Simulation summary

[hybrid DFT (HSE06)] cubic AlAs: heat of formation = -0.61 eV atom⁻¹ [lab value: formation enthalpy = -116.32 kJ/mol (298.15 K)]
[DFT (r2SCAN)] L10 CoPt (#123): net magnetic moment μ = 1.23 μ_B/atom [lab value: net moment = 1.2 μB/atom]
[DFT (r2SCAN)] TaNiP (#62): modulus of rigidity = 106 GPa, modulus of elasticity = 277 GPa
[DFT (r2SCAN)] LiLaAlGe2 (#119): heat of formation = -0.65 eV atom⁻¹
[derived from VASP (r2SCAN) and from the RPA on formation and cohesion (on r2SCAN's orbitals)] Ti6PtGa (#200): shift in formation energy E_f on going from DFT to RPA = 0.052 eV atom⁻¹
[DFT (r2SCAN)] MnAl3 (#136): modulus of rigidity = 70 GPa, modulus of elasticity = 168 GPa
[hybrid DFT (HSE06)] double perovskite LiLa2SbO6: computed lowest direct bandgap = 6.29 eV
[hybrid DFT (HSE06)] CoNbO4 (#12): computed lowest direct bandgap = 3.36 eV